Calculations on TiVMn (P4/nmm, No. 129) with r²SCAN yield a net magnetic moment of 0.00 μB/atom.

Calculations on potassium tetrafluorocuprate(II) (I4/mmm, No. 139) with HSE yield a theoretical band gap of 2.77 eV.

Calculations on Rb2KFeF5 (P4/nmm, No. 129) with r2SCAN+U yield a formation energy of -2.84 eV/atom.

With HSE, we obtain for TlGaO2 (P2_12_12_1, No. 19) a theoretical least direct gap of 3.83 eV.

Calculations on CsKTeI4 (P-1, No. 2) with r²SCAN yield a density of 3.76 g/cm³ and a cohesive energy of 2.31 eV/atom.

Calculations on Cs2CoSiO4 (I-4, No. 82) with r²SCAN yield a largest atomic moment of 2.45 μB, a magnetisation of 0.00 T and a lead of parallel spins over the best other order of -2 meV per magnetic atom.

With HSE, we obtain for alpha-BiB3O6 (C2) a theoretical band gap of 5.42 eV. Experiment gives it a band gap of 4.55 eV (single crystal).

With PBE+U, we obtain for LaMn3V4O12 (C2/m, No. 12) (remark: the magnetic order is undecided) a net magnetic moment of 0.50 μB/atom.

With r2SCAN+rVV10, we obtain for NdSmN2 (R-3m, No. 166) a formation energy of -1.73 eV/atom.

Calculations on BaNi4O8 (R-3m, No. 166) with a Pourbaix diagram (r2SCAN+U, with tabulated energies of ions and oxides) yield a largest share of its atoms other than O and H that dissolve or leave as gas at pH 0 from 1.23 to 1.8 V of 100 %, a volume of the solids with oxygen that it turns into where it is least stable at pH 0 from 1.23 to 1.8 V, over its own of 0.0 and a largest driving force to decompose in water at pH 0 from 1.23 to 1.8 V of 0.47 eV per atom.

With r2SCAN+rVV10, we obtain for Ag2HgGeTe4 (I-4, No. 82) a density of 6.55 g/cm³ and a cohesive energy of 2.73 eV/atom.

Calculations on Bi2TiO5 (Cmc21) with GGA-PBE yield a formation energy of -1.92 eV/atom.

Calculations on Be2SiC2 (P-4m2, No. 115) with r²SCAN yield a net magnetic moment of 0.00 μB/atom.

Calculations on SrRuVO5 (C2/c) with r²SCAN yield a formation energy of -2.34 eV/atom.

With GGA-PBE, we obtain for KAg2SbSe4 (I222, No. 23) a density of 4.67 g/cm³, an energy above competing phases of 21 meV/atom and a cohesive energy of 2.76 eV/atom.

With DD-r2SCANH with spin-orbit coupling, we obtain for Cu2ZnCl4 (I-42m, No. 121) a theoretical band gap of 4.31 eV.

With r2SCAN+U, we obtain for CrThI4Br2 (C2/c, No. 15) (remark: the magnetic order is undecided) a largest atomic moment of 3.76 μB, a magnetisation of 0.14 T and a lead of parallel spins over the best other order of 0.0 meV per magnetic atom.

With HSE, we obtain for W3AsTe5 (R-3m, No. 166) a theoretical band gap of 1.11 eV.

Calculations on AuO (P2_1/c, No. 14) with r²SCAN yield a density of 11.99 g/cm³, an energy above competing phases of 11 meV/atom and a cohesive energy of 3.24 eV/atom.

With GGA-PBE, we obtain for BaPbMn2O6 (P6_3/mmc, No. 194) a bulk modulus of 122 GPa.

Calculations on Y6NiAl2 (Cm, No. 8) with r²SCAN yield a volume of 26.6 Å³/atom.

With GGA-PBE, we obtain for quadruple perovskite LaMn3Cr4O12 a density of 5.71 g/cm³, an energy above competing phases of 11 meV/atom and a cohesive energy of 5.56 eV/atom.

With r²SCAN, we obtain for K2BaCrAs2 (C2/m, No. 12) a density of 3.57 g/cm³, a cohesive energy of 2.79 eV/atom and a states at Fermi level of 0.339 per eV per atom.

With r2SCAN+rVV10, we obtain for LuRhO3 (Pnma) a formation energy of -2.47 eV/atom. When it is measured, the formation enthalpy is -1180 kJ/mol (at 298 K, by a solid-electrolyte electrochemical cell).

Calculations on ZrGeSb (P4/nmm, No. 129) with r²SCAN yield a net magnetic moment of 0.00 μB/atom.

With r²SCAN, we obtain for Ta3O4 (P-1, No. 2) a formation energy of -2.43 eV/atom.

Calculations on ZnZrTa2O8 (P2) with r²SCAN yield a density of 7.67 g/cm³, an energy above competing phases of 7 meV/atom and a cohesive energy of 6.84 eV/atom.

With r²SCAN, we obtain for NaRh2H7 (Cmmm, No. 65) a formation energy of -0.15 eV/atom.

With r2SCAN+U, we obtain for Rb2ZnCrF6 (P4/mmm, No. 123) an energy above competing phases of 41 meV/atom.

Calculations on RbTaTeO6 (Imma, No. 74) with r²SCAN yield a net magnetic moment of 0.00 μB/atom.

With HSE, we obtain for Tl2MgSnTe4 (I-42m, No. 121) a theoretical least direct gap of 0.99 eV.

Calculations on LaCrN2 (P4/nmm, No. 129) with GGA-PBE yield a largest atomic moment of 1.89 μB, a magnetisation of 0.00 T, a size of the spin polarisation at Fermi level of 0.0 % and a lead of parallel spins over the best other order of -41 meV per magnetic atom.